First-principles data

compound; symmetry; case; observed; method; remark; result
CoRhCl6; No. 148; pressurized to 6 GPa; -; r²SCAN+SOC; doubtful: the run may have ended in a false, metastable or unconverged electronic or spin state; net magnetic moment 0.48 μB/atom
C4H5NO4S; No. 2; -; volume 10.29 Å³/atom (150 K, diffraction); rVV10; -; volume 9.9 Å³/atom
In4Al3P5As2; No. 160; +3% strain along the [11-20] axis, no transverse cell relaxation; -; r²SCAN; -; "energy relative to the unstrained cell 8.461 meV/atom; uniaxial stress, positive in tension 3.677 GPa"
In7PAs4Sb2; No. 160; ε_biax = +4.5% in the (10-10) plane; -; PBEsol; -; volume 31.2 Å³/atom